First-principles data

4H-germanium, (0001) face, 13.1 Å layer with hydrogen surface passivation / r²SCAN+D3(BJ) / VBM depth below vacuum: 4.50 eV
Ga6TeSe2S3, 2D sheet / GLLB-SC / theoretical band gap: 3.10 eV
Ti5VN6 (C2/m), (1 0 0) face, 18.8 Å thick film / DFT-LDA (remark: doubtful: it includes the strain energy of another functional's geometry) / specific surface energy: 1.56 J/m^2
Ag (Fm-3m), (111) surface, 9.6 Å film / r²SCAN+rVV10 / theoretical band gap: 0.00 eV [experimental value: bulk Ag (Fm-3m): band gap = 0 eV (a metal, no gap)]
Ba3P4 (Fdd2), (010) surface, 13.8 Å film / r2SCAN meta-GGA / specific surface energy: 0.52 J/m^2
WMoP2Cl2 (P3m1), O on the Cl site (OCl) (next to 3 Mo), 1/8 substitution / PBE+D3(BJ) / length of lattice vector a: 3.115 Å / c-axis length: 12.30 Å / mean dopant-site bond length (CN = 3): 2.044 Å / relative change in volume per atom: -1.201 %
HfTa3WC5 (Imm2) / DFT (PBEsol) (remark: doubtful: the cell and its end members may not have kept one structure) / E_mix (ref. Ta4WC5 and Hf4WC5, both Immm): -8.874 meV per atom
Pt2Si3C3Sn2 (P3m1), N on the C site (NC) (next to 1 Si), 1/12 substitution / MACE-MPA-0 (machine-learned potential) / substitutional energy: -1.95 eV
Rb3Ge3Br2ClI6 (Cm) / DFT-LDA / average volume per atom: 34.9 Å^3/atom
Cd4S3Se (P3m1), neutral S vacancy (VS) (site 1 of 3), periodic cell with 32 atoms / DFT (PBE) / theoretical width of the largest electronic gap close to EF: 1.266 eV / theoretical HOMO-LUMO gap: 1.266 eV
RuNiGe4 (R-3m) / DFT (PBEsol) / average volume per atom: 15.9 Å^3/atom
CdZnSe2 (P3m1), (11-20) face, 8.4 Å thick film / HSE06@PBE / theoretical smallest valence-to-conduction band gap at the same k-point: 2.514 eV [experimental value: bulk CdZnSe2 (alloy, F-43m): band gap = 2.1 eV (experimental value quoted from Adachi's 2009 compilation)]
InGaAlP3 (P3m1) / MACE-MPA-0 (machine-learned potential) / shear modulus (VRH average): 38.11 GPa / Young's modulus E in the Hill approximation: 98.78 GPa / elastic stiffness constant C11: 136.8 GPa / elastic stiffness constant C12: 52.79 GPa / elastic stiffness constant C13: 47.21 GPa / elastic stiffness constant C33: 158.7 GPa
Sc4AlInN6 (Cmmm) / PBE+rVV10L / average volume per atom: 11.3 Å^3/atom
monoclinic InSe (C2/m), sheet, 1 layer / PBE+D3(BJ) / cleavage energy Ecl: 0.47 J/m^2
MoSi2-type FeAl2 (I4/mmm), neutral O interstitial, 27-atom cell, from the pure elements / DFT (PBEsol) (remark: doubtful) / formation energy E_f: -1.17 eV